| compound | space group | case | method | remark | result | measured |
|---|---|---|---|---|---|---|
| monoclinic SnSSe | #11 | two-dimensional (2D) nanosheet, 1 ML | revPBE+D3(BJ) | doubtful: it includes the strain energy of another functional's geometry | E_form -0.37 eV/atom | - |
| cubic Na | #229 | - | PW91 | - | N(E) within ~0.4 eV of EF 0.469 states/eV per atom | - |
| tetragonal SrNi₂Ge₂(101) surface | #139 | d_slab = 11.5 Å | PBEsol | - | N(E) within ~0.2 eV of EF 0.668 states/eV per atom | - |
| rhombohedral ordered AlP₀.₆As₀.₄ | #160 | - | r2SCAN | doubtful: it includes the strain energy of another functional's geometry | E_form -0.69 eV/atom | - |
| GaAl4PAs4 | R3m | (11-20) surface, 4.0 Å film | PBE | - | surface formation energy 0.56 J/m2 | - |
| rock-salt HfN | Fm-3m | (001) surface, 6.7 Å film | r2SCAN | doubtful: it includes the strain energy of another functional's geometry | surface formation energy 1.63 J/m2 | - |
| NaCrSe2 | R-3m | - | PBEsol | - | average volume per atom 20.2 Å³/atom | volume = 20.34 Å³/atom (4 K, diffraction) |
| BaSrCuO3 | Pmmn | - | vdW-DF2 | doubtful | magnetic moment 0.00 μB/atom | - |